Computed values

According to MACE-MPA-0 (machine-learned potential), monoclinic ordered Sn0.25Si0.75O2 (C2/m) has a volume of 9 Å³/atom.
According to GFN1-xTB (tight binding), monoclinic Zr3TaS8 (P2/m) (remark: doubtful: it relaxed to a cell whose proportions differ from the given one's by over 8%) has a B_0 of 45 GPa.
At the DFT (PBEsol) level, InAl2Sb2As (P3m1) shows an E_f of -0.2 eV per atom.
At the hybrid DFT (HSE06) level, orthorhombic MgZnSeTe (Pmm2) (+1.5% biaxial strain in the (001) plane) shows a theoretical band gap of 2.2 eV.
At the DFT (PBE) level, tetragonal ordered Cd0.5Zn0.5O (P-4m2) (+1% biaxial strain in the (100) plane) shows a c-axis length of 5.018 Å, a calculated density of 5.924 g/cm³, a mean nearest-neighbour distance of 2.075 Å, a minimum distance from Cd to its nearest neighbors of 2.228 Å, a distance from cadmium to the furthest atom in its first coordination sphere of 2.229 Å and an ε_zz (z normal to the (100) plane) of -1.022 %.
At the PET-MAD-S 1.6 (machine-learned potential) level, rhombohedral LuAlO3 (R3c) (-0.8% biaxial strain in the (0001) plane) shows an E_strained − E_unstrained of 1.980 meV atom⁻¹ and a half-trace of the in-plane stress tensor (compression negative) of -3.967 GPa.
At the PET-OMAD-S (machine-learned potential) level, antifluorite K2O (Fm-3m) (-1.6% uniaxial strain along [111]) shows a volume of 21 Å³/atom. In the lab, unstrained K2O (Fm-3m) shows a volume of 22.22 Å³/atom (diffraction).
According to DFT (PBE), NbMo (Cmmm) (-1.5% biaxial strain in the (100) plane) has a DOS near E_F (about ±0.2 eV) of 0.626 states/eV per atom, a Fermi velocity averaged over the Fermi surface of 7.587 10⁵ m/s, an E_strained − E_unstrained of 9.599 meV atom⁻¹ and a half-trace of the in-plane stress tensor (compression negative) of -6.297 GPa.
According to DFT (PBEsol), a 2D sheet of ordered In0.5Ga0.5S (-1% biaxial strain in its plane) has an E_strained − E_unstrained of 1.997 meV atom⁻¹ and an average in-plane stress (tensile positive) of -0.982 N/m.
At the PBE+D3 level, Ga4AlPAs4 (I-4m2) shows a theoretical band gap of 0.9 eV.
According to DFT (r2SCAN), AgGaSSe (P1) (P1 order with 67% unlike pairs) (remark: doubtful: it includes the strain energy of another functional's geometry) has an energy per atom referenced to the I212121 atomic arrangement of -1.118 meV atom⁻¹.
According to PET-OMat-S (machine-learned potential), huntite-type LaFe3B4O12 (+0.75% biaxial strain in the (0001) plane) (remark: not the ground state) has an E_strained − E_unstrained of 1.289 meV atom⁻¹ and a half-trace of the in-plane stress tensor (compression negative) of 2.591 GPa.
At the PBEsol+SOC level, TlP (Pm-3m) shows a volume of 21 Å³/atom.
According to DFT (PBEsol), hexagonal Hf6WGa2 (P-62m) has a volume of 20 Å³/atom.
At the MACE-MPA-0 (machine-learned potential) level, scheelite-type NaO4I (I41/a) (remark: without LO-TO splitting) shows a highest-frequency Γ mode without LO–TO splitting of 792 cm-1. When NaO4I (I41/a) is measured, the highest zone-centre phonon is 847.3 cm⁻¹ (powder, 293 K, Raman).
According to BLYP, tetragonal Li4Na2HgPb (P4/mmm) has an E_f of -0.3 eV per atom.
At the DFT (PBE) level, orthorhombic FeMnPdNi (Pmmm) shows a calculated density of 8.703 g/cm³, a mean nearest-neighbour distance of 2.627 Å, a lattice parameter along the a axis of 3.632 Å, a cell parameter along the b axis of 3.798 Å, a c-axis length of 3.816 Å and an average distance from the Mn site to its 12 nearest neighbors of 2.651 Å.
According to PBE+U, SnO2 (P3221) has a minimum optical phonon frequency ω_min at the Γ point (imaginary modes negative) of 86.04 cm-1.
At the DFT (PBE) level, Cd5HgTe6 (C2/m) (at 2 GPa) (remark: doubtful) shows a DOS near E_F (about ±0.4 eV) of 0.262 states/eV per atom.
According to HSEsol, tetragonal Ca2ScNbO6 (P4/mmm) has a theoretical lowest direct bandgap of 2.713 eV.
At the DFT (PBEsol) level, SnGe3Si8 (P3m1) (+2.4% biaxial strain in the (0001) plane) shows an ε_zz (z normal to the (0001) plane) of -0.843 %.
At the DFT (PBEsol) level, trigonal ordered Sn1.5Si3.5C (P3m1) (at 6 GPa) shows a volume change of -6.906 %.
At the SevenNet-l3i5 (machine-learned potential) level, monoclinic ordered Hf0.8Zr0.2O2 (C2/m) shows a Hill-averaged shear modulus G_H of 106.5 GPa, a Hill Young's modulus E_H of 279.6 GPa, a ν_VRH of 0.312, a polycrystalline longitudinal elastic wave velocity v_l of 6.333 km/s, a speed of sound (shear waves, polycrystal) of 3.312 km/s and a Debye temperature (elastic) of 496.0 K.
According to PET-MAD-S 1.6 (machine-learned potential), trigonal GeSi2 (P-3m1) (-2.4% uniaxial strain along [1-100]) has a volume of 21 Å³/atom.